Within DFT (PBEsol), CaPtPb2O6 [Cmmm] (+3% uniaxial strain along [100]) is found to have a strain-induced change in total energy of 6.222 meV/atom and a uniaxial stress (tension positive) of 4.704 GPa.

In2B4As3Bi3 [P3m1, no. 156] was studied in DFT (r2SCAN), where its volumetric mass density equals 7.061 g cm⁻³, its average nearest-neighbour interatomic distance equals 2.314 Å, its a equals 3.942 Å, its lattice constant c equals 19.66 Å and its average distance from the Bi site to the atoms in its nearest-neighbour shell equals 2.402 Å.

Within GAM, La3SeS2 [P-3m1, no. 164] is found to have an atomic volume of 27.8 Å³/atom.

Y2CuLiC [P4/mmm] was studied in DFT (r2SCAN), where its atomic volume equals 19.1 Å³/atom.

Na2LaBiS4 [P2/m, no. 10] (+1% uniaxial strain parallel to [100]) was studied in DFT (r2SCAN), where its strain-induced change in total energy equals 0.378 meV/atom and its uniaxial stress (tension positive) equals 0.485 GPa.

Zr3PdPt2Zn3In3 [Imm2] was studied in DFT (r2SCAN), where its ΔHf equals -0.59 eV atom⁻¹.

Within DFT (PBEsol), Zn2HgAsI3 [Pm] (remark: doubtful) is found to have an average ε∞ of 7.007 and an isotropically averaged refractive index n(λ → ∞) of 2.647.

Ti2W3C2N3 [P3m1, no. 156] was studied in DFT (PBEsol), where its DOS within ~0.2 eV of EF equals 0.461 states/eV per atom, its spin polarisation near the Fermi level equals -1.65 %, its modulus of rigidity (Hill average) equals 216.6 GPa, its Hill Young's modulus EH equals 535.1 GPa, its elastic stiffness coefficient c11 equals 628.2 GPa and its elastic stiffness coefficient c12 equals 219.4 GPa.

HgCrF6 [R-3] was studied in PET-OMat-S (machine-learned potential), where its atomic volume equals 15.5 Å³/atom. In the lab, it shows a volume of 13.54 Å³/atom (diffraction).

WMoSSe3 [Pmn2_1, no. 31] was studied in DFT (LDA), where its calculated direct gap Eg,dir equals 1.200 eV.

Ge2Si7C [R3m, no. 160] was studied in PET-OMat-S (machine-learned potential), where its elastic stiffness coefficient c44 equals 52.89 GPa, its Poisson's ratio νH in the Hill approximation equals 0.239, its empirically predicted hardness HV equals 8.253 GPa, its longitudinal wave speed cL in a polycrystal equals 7.160 km s⁻¹, its polycrystalline transverse sound velocity equals 4.193 km s⁻¹ and its Debye temperature ΘD from the average sound velocity equals 519.6 K.

anatase titanium dioxide [I4_1/amd, no. 141] (+1.6% (001) biaxial strain) was studied in GFN1-xTB (tight binding), where its atomic volume equals 10.3 Å³/atom. Experimentally, unstrained TiO2 (I41/amd) has a volume of 11.35 Å³/atom (298 K, diffraction).

WVSiGe3 [Amm2, no. 38] was studied in DFT (r2SCAN), where its ΔHf equals -0.06 eV atom⁻¹.

Within hybrid DFT (HSE06), Ti3GaC2 [P6_3/mmc, no. 194] is found to have a bulk modulus B of 178 GPa.

Within DFT (PBEsol), Sc2CuAgSe4 [Cm, no. 8] is found to have a longitudinal wave speed cL in a polycrystal of 4.030 km s⁻¹, a polycrystalline transverse sound velocity of 2.141 km s⁻¹ and a Debye temperature ΘD from the average sound velocity of 257.4 K.

Within SevenNet-0 (machine-learned potential), ordered W0.4Mo0.6 [I4/mmm, no. 139] is found to have an atomic volume of 16.1 Å³/atom.

Within DFT (LDA), In3Ga2AsSb4 [R3m, no. 160] (-1.5% uniaxial strain parallel to [0001]) is found to have an atomic volume of 29.9 Å³/atom.

IrNiSi2 [Pmm2, no. 25] was studied in DFT (r2SCAN), where its electrical resistivity at 300 K equals 26.3 μΩ-cm.

Within hybrid DFT (HSE06), NaCl-type thallium bromide is found to have an atomic volume of 38.6 Å³/atom. In the lab, TlBr (Pm-3m) shows a volume of 31.52 Å³/atom (diffraction).

CsSrIrH6 [F-43m, no. 216] was studied in DFT (PBEsol), where its atomic volume equals 14.7 Å³/atom.

CaAg2GaS4 [I-42m, no. 121] (at the lattice parameters of SrAg2GaS4) was studied in vdW-DF3-opt2, where its DOS within ~0.2 eV of EF equals 0.316 states/eV per atom.

Within hybrid DFT (HSE06), AuSn2 [Pnnm, no. 58] is found to have an atomic volume of 25.3 Å³/atom. In the lab, AuSn2 (Pbca) shows a volume of 23.72 Å³/atom (diffraction).

Within PBE0, pyrite-type silica (at 1.5 GPa) is found to have an atomic volume of 7.2 Å³/atom. Experimentally, SiO2 (P3121) at ambient pressure has a volume of 12.58 Å³/atom (diffraction).

Within BLYP, IrCuGa4 [P4/mmm, no. 123] is found to have a DOS within ~0.2 eV of EF of 0.502 states/eV per atom.